First-principles data

## K2TeI6 (R-3, no. 148)
r2SCAN+rVV10 results
volume: 41.8 Å³ per atom

## Ca9Si3Sb2 (Pnma, no. 62)
r2SCAN meta-GGA results
volume: 30.6 Å³ per atom

## CsBiTh2O6 (Fm-3m, no. 225)
r2SCANh results
volume: 18.9 Å³ per atom

## La2CoTcO6 (P2_1/c, no. 14)
r2SCAN+U results
volume: 12.6 Å³ per atom

## PbO (P4/nmm, no. 129)
r2SCAN meta-GGA results
volume: 21.2 Å³ per atom
experimental value: volume 19.84 Å³/atom (diffraction)

## NiFe2TiO6 (Imma, no. 74)
r2SCAN+U results
volume: 10.9 Å³ per atom

## B7Se2 (C2/m, no. 12)
r2SCAN+rVV10 results
volume: 11.4 Å³ per atom

## Y2HfO5 (C2/m)
HSE06 hybrid DFT results
volume: 13.6 Å³ per atom

## Ta4O5 (Cmmm, no. 65)
r2SCAN meta-GGA results
volume: 12.2 Å³ per atom

## Na3Ag2Cu(CN)6 (C2/m)
r2SCAN meta-GGA results
volume: 16.9 Å³ per atom

## CaBeSiO4 (P6_3, no. 173)
r2SCAN meta-GGA results
volume: 11.1 Å³ per atom

## LiErTe2 (R-3m)
r2SCAN+rVV10 results
volume: 27.9 Å³ per atom

## CaAgSb (Pnma)
DFT (PBE) results
volume: 25.3 Å³ per atom
experimental value: volume 24.75 Å³/atom (diffraction)

## LuH2(BH4) (Pban, no. 50)
r2SCAN+D4 results
volume: 8.0 Å³ per atom

## D022 VPd3
DFT (PBE) results
volume: 14.7 Å³ per atom
experimental value: volume 14.34 Å³/atom (diffraction)

## MgCr2VO6 (R3)
DFT (PBE) results
volume: 9.9 Å³ per atom